With revM11, we obtain for SnO<sub>2</sub> (#205) (on the lattice of PbO2) a calculated minimum direct band gap of 6.101 eV. In the lab, unstrained SnO2 (rutile, P42/mnm) shows a band gap of 3.8 eV (powder, UV-vis-NIR diffuse reflectance). Calculations on VRuO4 (Cmmm) with RPA@r2SCAN yield an E<sub>form</sub> of -1.7 eV atom⁻¹. Calculations on Cs3KAg2Sb2 (Pm) with DFT-r2SCAN yield a V/N of 41 Å^3/atom. Calculations on ZrMoTiTe<sub>6</sub> (#146) with DFT-HSE06 yield a net spin moment of 0.3 μB/atom. With DFT-PBEsol, we obtain for SrMgIn<sub>2</sub> (#225) an isotropic aggregate V<sub>P</sub> of 3.241 km s⁻¹, a polycrystalline transverse sound velocity of 1.642 km s⁻¹ and a θ<sub>D</sub> from the mean sound velocity of 183.4 K. With DFT-PBEsol, we obtain for α-VIr (Cmmm) an electrical resistivity at 300 K of 21 μΩ·cm. With SevenNet-0 (machine-learned potential), we obtain for stannite Cu<sub>2</sub>ZnSiSe<sub>4</sub> a V/N of 22 Å^3/atom. Calculations on ScAlN2 (I41/amd) (+1.5% biaxial strain in the (001) plane, other dimensions held) with DFT-r2SCAN yield a strain energy of 6.269 meV/atom and a mean in-plane stress σ<sub>∥</sub> (positive = tensile) of 6.820 GPa. Calculations on LaYAg2 (Amm2) with DFT-HSE06 yield a D(E) averaged from about 0.2 eV below to about 0.2 eV above E<sub>F</sub> of 0.779 states/eV per atom and an average Fermi velocity of 3.401 10⁵ m/s. Calculations on NbTaGe (Fmmm) with rev-vdW-DF2 yield a D(E) averaged from about 0.4 eV below to about 0.4 eV above E<sub>F</sub> of 0.570 states/eV per atom. Calculations on TaS2 (R-3m) with rev-vdW-DF2 (remark: without LO-TO splitting) yield a highest optical phonon frequency at Γ of 376 cm^-1. Experiment gives TaS2 (2H, P63/mmc) a highest zone-centre phonon of 400 cm⁻¹ (Raman spectroscopy). With rev-vdW-DF2, we obtain for SnS (#156) (remark: doubtful: it relaxed to a cell whose proportions differ from the given one's by over 8%) a V/N of 27 Å^3/atom. Experiment gives SnS (Pnma) a volume of 24.54 Å³/atom (diffraction). With MACE-MPA-0 (machine-learned potential), we obtain for Ti<sub>2</sub>InAl (#119) a G<sub>H</sub> of 54.58 GPa, a Hill Young's modulus E<sub>H</sub> of 139.6 GPa, a C11 of 149.4 GPa, a C12 of 114.2 GPa, a C13 of 61.24 GPa and a C33 of 177.0 GPa. Calculations on MgHfIrIn (#216) with DFT-r2SCAN yield a V/N of 18 Å^3/atom. With DFT-PBEsol, we obtain for InGaN<sub>2</sub> (#160) (at 16 GPa) a V/N of 12 Å^3/atom. Calculations on LuWO<sub>4</sub> (#65) with DFT-PBEsol yield a D(E) averaged from about 0.2 eV below to about 0.2 eV above E<sub>F</sub> of 0.469 states/eV per atom, a G<sub>H</sub> of 75.83 GPa, a Hill Young's modulus E<sub>H</sub> of 202.1 GPa, a ν<sub>VRH</sub> of 0.333, an isotropic aggregate V<sub>P</sub> of 5.668 km s⁻¹ and a polycrystalline transverse sound velocity of 2.839 km s⁻¹. Calculations on D019 Mn<sub>3</sub>Ge (-1.5% uniaxial strain along [0001]) with DFT-r2SCAN yield a minimum optical phonon frequency ω<sub>min</sub> at the Γ point (imaginary modes negative) of 111.8 cm^-1. With DFT-PBEsol, we obtain for Ti<sub>2</sub>Ge (#139) an electrical resistivity at 300 K of 46 μΩ·cm. With DFT-PBEsol, we obtain for NaGdSe<sub>2</sub> (#166) (-2.4% biaxial strain in the (0001) plane) a maximum local spin moment of 6.937 μB, a strain energy of 8.810 meV/atom and a mean in-plane stress σ<sub>∥</sub> (positive = tensile) of -2.377 GPa. With WC, we obtain for PtNi<sub>5</sub> (#187) a D(E) averaged from about 0.2 eV below to about 0.2 eV above E<sub>F</sub> of 2.003 states/eV per atom, a spin polarization ratio near the Fermi energy of -81.55 % and a maximum local spin moment of 0.734 μB. With TASK, we obtain for Cs2MoOI5 (I4mm) (remark: not the ground state; doubtful) a hole effective mass m<sub>h</sub>* harmonically averaged over directions of 1.053 m₀. Calculations on Sr2IrH5 (I4mm) with DFT-PBEsol yield a V/N of 13 Å^3/atom. With DFT-PBEsol, we obtain for LaLuCu2O2S2 (P4mm) a hole effective mass m<sub>h</sub>* harmonically averaged over directions of 0.733 m₀, a G<sub>H</sub> of 31.38 GPa, a Hill Young's modulus E<sub>H</sub> of 85.11 GPa, a C11 of 197.6 GPa and a C12 of 55.49 GPa. With MACE-MPA-0 (machine-learned potential), we obtain for Ag<sub>2</sub>HgPbS<sub>2</sub>TeSe (#1) a minimum optical phonon frequency ω<sub>min</sub> at the Γ point (imaginary modes negative) of 22.57 cm^-1. With vdW-DF3-opt1, we obtain for KHI2 (I4/mcm) (+1.5% biaxial strain in the (001) plane) a mean in-plane stress σ<sub>∥</sub> (positive = tensile) of 0.486 GPa. Calculations on SrGeNb<sub>2</sub>O<sub>8</sub> (#12) (-2% biaxial strain in the (001) plane) with PET-OMAD-S (machine-learned potential) yield a minimum optical phonon frequency ω<sub>min</sub> at the Γ point (imaginary modes negative) of 45.48 cm^-1. With DFT-PBEsol, we obtain for AgCd<sub>2</sub>InSe<sub>2</sub>S<sub>2</sub> (#42) an E<sub>form</sub> of -0.5 eV atom⁻¹. Calculations on Sn<sub>3</sub>Ge<sub>2</sub>SiN<sub>8</sub> (#160) with DFT-PBEsol yield a V/N of 11 Å^3/atom. With rVV10, we obtain for NbMoS<sub>3</sub>Se (#156) an a-axis lattice constant of 3.332 angstrom, a c-axis length of 12.45 angstrom, a density ρ of 5.049 g/cm3 and a mean NN distance of 2.492 angstrom. With HSE03, we obtain for La<sub>4</sub>CuIn (#123) (remark: doubtful: it relaxed to a cell whose proportions differ from the given one's by over 8%) a V/N of 32 Å^3/atom. Calculations on TaRhRu (#194) with MS-PBEl yield a D(E) averaged from about 0.2 eV below to about 0.2 eV above E<sub>F</sub> of 0.449 states/eV per atom. With DFT-r2SCAN, we obtain for BaVN2 (P4/nmm) (remark: without LO-TO splitting) a highest optical phonon frequency at Γ of 758 cm^-1.